Compound & Space group & Case & Method & Remark & Result & experimental value \\
\hline
TaNb2N3 & P-6m2 & - & DFT-LDA & doubtful: it includes the strain energy of another functional's geometry & E_f -1.58 eV/atom & - \\
Na₃Cu₅O₄ & Cm & - & MACE-MPA-0 (machine-learned potential) & - & E_f -0.86 eV/atom & - \\
In7P & P-6m2 & - & GGA-PBEsol & doubtful & mean density of states in a window of roughly ±0.2 eV centred on EF 0.501 states/eV per atom & - \\
PbOS & P4/nmm & - & DFT-LDA & - & mean density of states in a window of roughly ±0.2 eV centred on EF 0.731 states/eV per atom & - \\
K4NaCl5 & R-3m & +2.4% biaxial strain in the (0001) plane & GGA-PBE & - & strain-induced change in total energy 2.837 meV per atom; average in-plane stress (tensile positive) 0.622 GPa & - \\
YScSi₂O₇ & C2 & (001) in-plane biaxial strain of +3.6%, no out-of-plane cell relaxation & r2SCAN meta-GGA & without LO-TO splitting & highest optical phonon frequency at Γ 1009 cm-1 & - \\
GaB₃N₃P & Pmm2 & - & GFN1-xTB (tight binding) & - & cell volume per atom 12.0 Å^3/atom & - \\
MgZnO2 & P3m1 & +1.5% biaxial strain in the (0001) plane & DFT-LDA & - & εs 7.5 & - \\
R8 Si & R-3 & -1% biaxial strain in the (0001) plane & r2SCAN meta-GGA & - & strain-induced change in total energy 2.455 meV per atom; average in-plane stress (tensile positive) -2.170 GPa & - \\
δ-tungsten mononitride & - & - & GGA-PBEsol & without LO-TO splitting & highest optical phonon frequency at Γ 486 cm-1 & - \\
TaPt₂Te₆ & C2/m & - & r2SCAN+rVV10 & - & mean density of states in a window of roughly ±0.2 eV centred on EF 0.450 states/eV per atom & - \\
CdAlGaTe₄ & I4̄ & - & r2SCAN meta-GGA & - & electron band mass 0.56 m0 & - \\
ordered Ga₀.₂₅Al₀.₇₅P₀.₅As₀.₅ & Pm & +2% equibiaxial strain in (001) & GGA-PBE & without LO-TO splitting & highest optical phonon frequency at Γ 410 cm-1 & - \\
YSc2AlN4 & I4/mmm & - & GGA-PBE & - & calculated VBM–CBM gap 0.38 eV & - \\
alpha-nickel monosulfide & P6₃/mmc & +1.2% equibiaxial strain in (112̄0) & PET-OMat-S (machine-learned potential) & without LO-TO splitting & highest optical phonon frequency at Γ 265 cm-1 & unstrained NiS (R3m): highest zone-centre phonon 370 cm⁻¹ (Raman) \\
ScGe₂SbSe₅ & P3m1 & - & DFT-LDA & - & bulk modulus 54 GPa & - \\